Simulation summary

| Compound | Space group | Case | Functional | Remark | Average volume per atom [Å3/atom] | observed |
|---|---|---|---|---|---|---|
| β-MoB$_{2}$ | - | pressure: 5 GPa | PET-MAD-S 1.6 (machine-learned potential) | - | 9.0 | MoB2 (P6/mmm) at ambient pressure: volume = 8.36 Å³/atom (diffraction) |
| Ge5SSe2Te2 | R3m | - | DFT-LDA | - | 22.7 | - |
| YMnIr$_{2}$Al | #119 | - | r2SCAN+rVV10 | not the ground state | 17.8 | - |
| La$_{2}$Ge$_{2}$Se | #166 | pressure: 2 GPa | HSE06 hybrid DFT | - | 25.1 | - |
| Sr$_{3}$GeO$_{5}$ | #215 | - | rigid-ion Morse (force field) | - | 17.4 | - |
| In2Ga2P3As | Cmm2 | - | PET-OMAD-S (machine-learned potential) | - | 23.3 | - |
| ZrNb$_{2}$N | #129 | - | HSE06 hybrid DFT | - | 15.2 | - |
| ZrGeSb | #129 | -1% [001] uniaxial strain | DFT (PBEsol) | - | 20.5 | - |
| In$_{3}$Al$_{2}$NP$_{4}$ | #44 | - | GFN1-xTB (tight binding) | - | 22.1 | - |
| LaCS | #12 | - | DFT-LDA | - | 20.9 | - |
| LaAuSe$_{2}$ | #58 | -3% equibiaxial strain in (010) | r2SCAN+SOC | - | 28.1 | - |
| ordered NiGa$_{0.5}$Al$_{0.5}$ | #123 | - | PET-OMAD-S (machine-learned potential) | - | 11.8 | - |
| FeMn$_{4}$ | #87 | - | MEAM (force field) | - | 12.4 | - |
| ZrSnO$_{4}$ | #65 | pressure: 8 GPa | DFT-LDA | - | 11.7 | - |
| In3AlAs2P2 | P3m1 | - | r2SCAN meta-GGA | - | 25.7 | - |
| BaPbS$_{2}$ | #6 | - | PET-MAD-S 1.6 (machine-learned potential) | - | 30.9 | - |